Q: What does mBEEF give for a (11-20)-oriented surface of rhombohedral ZnLi4N2 in R-3m (film 5.4 angstroms in thickness)?
A: The calculated electronic band gap is 1.42 eV.

Task: estimate the HISS result for a thin (0001)-oriented layer of Ni3Rh2 (t_film ≈ 10 Å, surface ∥ parent {111}_cubic, outermost Ni → Co).
Answer: calculated electronic band gap 0.00 eV

Q: What does r²SCAN give for a (001)-oriented surface of tetragonal Rh2Ta in I4_1/amd (film 12.0 angstroms in thickness)?
A: The calculated electronic band gap is 0.00 eV.

Task: estimate the HSE result for a (010)-oriented surface of monoclinic Cd2BaCs2O4 in C2/m (film 4.0 angstroms in thickness).
Answer: calculated electronic band gap 2.68 eV

Q: What does HSE give for stannite-type HgCu2SiTe4?
A: The calculated electronic band gap is 0.82 eV.

Q: What does HISS give for a thin (11-20)-oriented layer of TiSe (titanium monoselenide) (thickness of about 8 Å, with substitution of the outermost Se by Te)?
A: The calculated electronic band gap is 0.00 eV.

Q: What does HSE give for orthorhombic ZrPdCoSi2 in F222?
A: The calculated electronic band gap is 0.00 eV.

Q: What does r²SCAN give for a (110)-oriented surface of cubic Zn2CuRu in Fm-3m (film 6.2 angstroms in thickness)?
A: The calculated electronic band gap is 0.00 eV.

Task: estimate the AM05 result for tetragonal Ag2NaCl3 in I4/mmm.
Answer: calculated electronic band gap 1.51 eV

Q: What does HSE give for monoclinic Sn2HfCa3N6 in C2/m?
A: The calculated electronic band gap is 2.74 eV.

Task: estimate the HISS+SOC result for tetragonal MnTa3 in P4/mmm.
Answer: calculated electronic band gap 0.00 eV

Task: estimate the TM result for a thin (001)-oriented layer of Ni6CoHf2 (thickness t ≈ 12 Å (ordered-cell indices), Pd substitution at the outermost Ni sites).
Answer: calculated electronic band gap 0.00 eV

Q: What does HSE give for monoclinic Cu2PbSr3O6 in C2 (remark: doubtful: the cells may be in different spin or electronic states, so their differences needn't come from the stated change)?
A: The calculated electronic band gap is 2.31 eV.

Experiment gives bulk Zr0.5Ti0.5O2 (alloy, Pbcn) a band gap of 3.65 eV (diffuse reflectance at room temperature).
Q: What does HSE give for a (100)-oriented surface of tetragonal ordered Zr0.5Ti0.5O2 in P-42_1m (film 7.1 angstroms in thickness)?
A: The calculated electronic band gap is 4.31 eV.

Q: What does HSE give for a (100)-oriented surface of monoclinic Ru5Nb3Ti2 in C2/m (film 19.4 angstroms in thickness)?
A: The calculated electronic band gap is 0.00 eV.

Q: What does HSE give for orthorhombic GaAlNi2Ca in F222?
A: The calculated electronic band gap is 0.00 eV.

Task: estimate the r²SCAN result for a (100)-oriented surface of tetragonal Ga2MoNb2 in P4/mbm (film 13.5 angstroms in thickness).
Answer: calculated electronic band gap 0.00 eV

Task: estimate the HSE result for the (100) surface of Y4Sc3 in I4/mmm (8.5 Å film).
Answer: calculated electronic band gap 0.00 eV

Q: What does HSE give for a (10-10)-oriented surface of hexagonal CrV5 in P6_3/mmc (film 12.8 angstroms in thickness)?
A: The calculated electronic band gap is 0.00 eV.

Task: estimate the HSE result for monoclinic ordered Cd0.8Hg0.2Se0.2Te0.8 in Cm.
Answer: calculated electronic band gap 0.85 eV

Q: What does DFT-LDA give for a (001)-oriented surface of orthorhombic In2IrSr in Cmcm (film 16.1 angstroms in thickness)?
A: The calculated electronic band gap is 0.00 eV.

Task: estimate the HISS result for orthorhombic Ti2ZrGeO8 in Cmm2.
Answer: calculated electronic band gap 4.11 eV

Q: What does HSEsol give for monoclinic InNb2 in P2_1/m?
A: The calculated electronic band gap is 0.00 eV.

Task: estimate the BLYP result for a (100)-oriented surface of monoclinic TcSrO3 in C2/m (film 18.2 angstroms in thickness).
Answer: calculated electronic band gap 0.37 eV